BaMg5Sb4 (space group No. 119) | HSEsol | mean atomic volume: 29.5 A^3/atom
BiOF (space group No. 66) | HSE06 hybrid DFT | mean atomic volume: 36.4 A^3/atom; vs experiment: BiOF (P4/nmm): volume = 14.66 Å³/atom (diffraction)
CaHgO2 (space group No. 166) | r²SCANh | mean atomic volume: 17.2 A^3/atom
Ba2Co2O5 (space group Amm2) | r²SCAN+U | mean atomic volume: 14.7 A^3/atom
As2SeS (space group No. 1) | rev-vdW-DF2 | mean atomic volume: 24.0 A^3/atom
tetragonal La4Ni3O10 | r2SCAN meta-GGA | mean atomic volume: 12.1 A^3/atom; vs experiment: La4Ni3O10 (Cmce): volume = 12.16 Å³/atom (diffraction)
Ti2Ni (space group No. 140) | r2SCAN meta-GGA | mean atomic volume: 14.7 A^3/atom; vs experiment: Ti2Ni (Fd-3m): volume = 14.94 Å³/atom (diffraction)
MnFeCl4 (space group No. 166) | r²SCAN+U+rVV10 | mean atomic volume: 22.2 A^3/atom